First-principles data

Crystal	Symmetry	Case	measured	Functional	Remark	Result
InScS2	P63/mmc, no. 194	-	-	r²SCAN	-	atomic volume 23 Å³/atom
V2Al3	P4/m	-	-	HSE06	-	computed bandgap 0.0 eV
Al2Ga3InP6	P3m1, no. 156	-	-	PET-OMat-S (machine-learned potential)	-	softest optical mode frequency at q = 0 (negative if unstable) 44.08 cm⁻¹; κl,avg (300 K) 29.79 W/(m K); lattice thermal conductivity perpendicular to the c axis at 300 K 35.02 W/(m K); c-axis κ_lat at 300 K 19.32 W/(m K); average κL at 300 K (isotopically pure) 30.35 W/(m K)
NiIrSrB2	I-4m2, no. 119	-	-	RPA@r2SCAN	-	formation enthalpy -0.4 eV per atom
ZnRu3	P-6m2, no. 187	-	-	MACE-MPA-0 (machine-learned potential)	-	formation enthalpy 0.0 eV per atom
GaFeBa2	R3m, no. 160	-	-	PBEsol	-	formation enthalpy 0.0 eV per atom
MnAl5	P-62m	+1% biaxial strain in the (0001) plane	-	LDA	-	atomic volume 14 Å³/atom
BiSb3STe5	Pm, no. 6	-	-	r2SCAN+D3(BJ)	-	conduction-band effective mass 0.11 m₀
CdGeIn4O8	R3m, no. 160	-	-	LDA	-	formation enthalpy -1.6 eV per atom
InAgCl4	I-4, no. 82	at a pressure of 1.5 GPa	-	HSE06	without LO-TO splitting	ω_max(Γ) 322 cm⁻¹
body-centered cubic V	-	-	volume 13.78 Å³/atom (diffraction)	PBEsol	-	atomic volume 13 Å³/atom
VPt3	Pm-3m	-	volume 14.59 Å³/atom (diffraction)	optB88-vdW	-	atomic volume 15 Å³/atom
Pb2SSe	R-3m, no. 166	-	-	PBEsol	without LO-TO splitting	ω_max(Γ) 189 cm⁻¹
Ga4MgSr	P6/mmm, no. 191	-	-	PET-MAD-S 1.6 (machine-learned potential)	-	polycrystalline shear modulus in the Voigt-Reuss-Hill approximation 18.75 GPa; isotropic Young's modulus in the Voigt–Reuss–Hill (VRH) scheme 50.10 GPa; elastic stiffness c11 73.83 GPa; elastic stiffness c12 54.44 GPa; elastic stiffness c13 27.63 GPa; elastic stiffness c33 91.61 GPa
SnLu2N	R-3m, no. 166	-	-	HSE06	-	DOS within ~0.2 eV of EF 0.197 states/eV per atom; Fermi velocity averaged over the Fermi surface 7.570 10⁵ m/s
CaAuF5	P-1	-	-	SevenNet-l3i5 (machine-learned potential)	-	bulk modulus B0 18 GPa
hexagonal perovskite Ta4Ba5O15	-	uniaxial strain ε = +0.8% along [1-100]	unstrained Ta4Ba5O15 (P-3m1): band gap 3.98 eV (powder, UV-vis diffuse reflectance)	HSE06	-	computed bandgap 4.6 eV
MgSiO3	R32, no. 155	-	MgSiO3 (phase not stated): density 3.192 g/cm³ (298 K)	r²SCAN	-	lattice constant a 4.836 Å; unit cell dimension c 12.78 Å; calculated density 3.864 g/cm^3; mean distance to the closest neighbouring atom 1.836 Å; minimum first-shell coordination distance d_min of Mg 1.934 Å; maximum first-shell bond length around magnesium 2.162 Å
ZnCrO4	P2/c	-	-	LDA+U	-	computed bandgap 0.8 eV
ThSe2Cl2	C2/m, no. 12	biaxially strained by -1.5% in the (001) plane	-	rVV10	-	strain energy per atom 2.730 meV/atom; mean biaxial stress (tension positive) -0.993 GPa
Sn3Rh3Zr3LiNa2	Imm2, no. 44	-	-	MACE-MPA-0 (machine-learned potential)	-	transverse acoustic velocity vT in polycrystalline form 2.685 km s⁻¹; elastic Debye temperature θD 342.0 K
RbH2I	Pmmn, no. 59	in the unit cell of CsH2I	-	PBEsol	-	softest optical mode frequency at q = 0 (negative if unstable) -118.5 cm⁻¹; direction-averaged optical dielectric constant 2.707; direction-averaged n(0) 1.645
Ti2Sn	I4/mmm	+3.6% shear strain between [001] and [100]	-	LDA	-	DOS within ~0.2 eV of EF 1.006 states/eV per atom; Fermi velocity averaged over the Fermi surface 1.950 10⁵ m/s; strain energy per atom 6.905 meV/atom; τ_shear 3.566 GPa
Sn2F3I	Cmcm, no. 63	-	-	r²SCAN	without LO-TO splitting	ω_max(Γ) 386 cm⁻¹